With r2SCAN meta-GGA, we obtain for hexagonal SrTaB₄ (strontium tantalum boride) in P6/mmm a theoretical density of 7.768 g/cm^3, a ⟨dNN⟩ of 2.096 Å, a lattice parameter along the a axis of 3.126 Å, a c of 7.875 Å and a ⟨d⟩ from the Ta site to its 12 NNs of 2.448 Å. With r2SCAN meta-GGA, we obtain for monoclinic intermetallic Au₂Ag₂Sn in C2/c a theoretical density of 13.02 g/cm^3, a ⟨dNN⟩ of 2.896 Å, a lattice parameter along the a axis of 10.00 Å, a cell length b of 5.262 Å, a c of 7.627 Å and an angle β between the conventional lattice vectors a and c of 112.3 degrees. With r2SCAN meta-GGA, we obtain for orthorhombic CdPbBiSb (cadmium lead bismuth antimonide) in I2₁2₁2₁ a theoretical density of 7.085 g/cm^3, a ⟨dNN⟩ of 2.873 Å, a lattice parameter along the a axis of 6.633 Å, a cell length b of 6.789 Å, a c of 13.54 Å and a ⟨d⟩ from the Bi site to its 4 NNs of 2.962 Å. With r2SCAN meta-GGA, we obtain for hexagonal ZrCo₆Ge₆ (zirconium cobalt germanide) in P6/mmm a theoretical density of 8.713 g/cm^3, a ⟨dNN⟩ of 2.428 Å, a lattice parameter along the a axis of 5.023 Å, a c of 7.680 Å and a ⟨d⟩ from the Zr site to its 20 NNs of 3.029 Å. In the lab, ZrCo6Ge6 (P6/mmm) shows a density of 8.45 g/cm³ and a = 5.061, c = 7.808 Å (diffraction). With DFT (PBEsol), we obtain for orthorhombic intermetallic Mn₄FePd₃ in Pmmm a theoretical density of 9.087 g/cm^3, a ⟨dNN⟩ of 2.555 Å, a lattice parameter along the a axis of 3.083 Å, a cell length b of 4.207 Å, a c of 8.380 Å and a mean first-shell distance at the Pd site of 2.703 Å. Calculations on tetragonal SrAgAsS₄ in I4̄ with HSE06 hybrid DFT yield a theoretical density of 3.181 g/cm^3, a ⟨dNN⟩ of 2.332 Å, a lattice parameter along the a axis of 6.858 Å, a c of 8.849 Å and a ⟨d⟩ from the Sr site to its 4 NNs of 2.940 Å. Calculations on tetragonal CsKTl₂Se₄ (cesium potassium thallium selenide) in I4 with HSE06 hybrid DFT yield a theoretical density of 5.659 g/cm^3, a ⟨dNN⟩ of 2.904 Å, a lattice parameter along the a axis of 8.523 Å and a c of 21.73 Å. Calculations on LaZrNO2 in Imma with r2SCAN meta-GGA yield a theoretical density of 6.487 g/cm^3, a ⟨dNN⟩ of 2.167 Å, a lattice parameter along the a axis of 5.786 Å, a cell length b of 8.380 Å, a c of 5.831 Å and a minimum distance from Zr to any other atom of 2.107 Å.